At the r2SCAN meta-GGA level, Ca<sub>3</sub>Mg<sub>3</sub>Sb<sub>4</sub> [No. 160] shows a ΔH<sub>f</sub> of -0.92 eV per atom. At the r²SCAN+rVV10 level, Y2NBr2 [P-3m1] shows a mass density of 5.25 g/cm3, a decomposition energy ΔE<sub>d</sub> (compound minus competing phases) of -17 meV atom⁻¹, an E<sub>coh</sub> per atom of 5.29 eV per atom and a DOS at the Fermi level of 0.29 per eV per atom. According to r2SCAN meta-GGA, CoCl2 [P42/nmc] has a largest atomic magnetic moment of 2.46 Bohr magnetons, a magnetic polarization J of 0.00 T and a min(E<sub>non</sub>-FM) − E<sub>FM</sub> of -38.9 meV per magnetic atom. Measurements on CoCl2 (R-3m) find an ordered moment of 3 μB (for Co, neutron diffraction). At the r2SCAN meta-GGA level, ScTl3 [P63/mmc] (no spin) shows an average volume per atom of 25.2 Å3/atom.